K2ReF6 (P-3m1): theory against experiment

### Lattice constant a
| source | value | notes |
|---|---|---|
| DFT (PBEsol) | 5.841 Å | calculated |
| measured | 5.86 Å | trigonal |
| measured | 5.879 Å | diffraction |
| measured | 5.834 Å | single crystal, 100 K, single-crystal X-ray diffraction |